orthorhombic B4Cr in No. 71, biaxial ε_∥ = +2%, (010) plane by PET-OMAD-S (machine-learned potential) => atomic volume 8 A^3/atom; vs measured: unstrained B4Cr (Immm): volume 7.48 Å³/atom (293 K, diffraction)